DFT results

At the SevenNet-l3i5 (machine-learned potential) level, La2LiO6Ru [C2/m] shows an average volume per atom of 12.6 Å^3/atom. In experiments on La2LiO6Ru (P21/c), the volume is 12.20 Å³/atom (diffraction).
At the PET-OMat-S (machine-learned potential) level, Al2GeSnSr3 [Imm2] shows a bulk modulus B of 38 GPa.
According to HSEsol, Ga4ScTa2 [I4/mmm] has a bulk modulus B of 146 GPa.
According to r2SCAN, Au2Hg2La [I4/mmm] has a DOS near EF (about ±0.2 eV) of 0.479 states/eV per atom.
According to HSE06, VMo3S7Se [P3m1] (on the lattice of VSn3S7Se) has a calculated band gap of 0.00 eV.
At the HSE06 level, AgGaO4Zn2 [Aem2] shows a reflectance R at λ = 589 nm of 13.42 %, a refractive index at a wavelength of 589 nm of 2.113, an imaginary part of the refractive index at 589 nm of 0.268, a refractive index at a wavelength of 193 nm of 1.996 and an imaginary part of the refractive index at 193 nm of 0.440.
At the PBEsol level, TiRuFe2 [P4/mmm] (on the lattice of VRuFe2) shows a DOS near EF (about ±0.2 eV) of 1.229 states/eV per atom, a mean Fermi speed of 3.256 10⁵ m/s, a spin polarization around the Fermi energy of -24.46 %, a largest local magnetic moment (spin contribution) of 1.273 μ_B, a MCA energy (positive for easy-axis anisotropy) of -0.058 meV/atom and a volumetric magnetocrystalline anisotropy Kmc (positive for easy axis, negative for easy plane) of -0.791 MJ/m³.
According to PBEsol, CdMn3O4 [Pmmm] (on the lattice of Mg3CdO4) has a DOS near EF (about ±0.2 eV) of 0.474 states/eV per atom, a spin polarization around the Fermi energy of 33.38 % and a largest local magnetic moment (spin contribution) of 4.258 μ_B.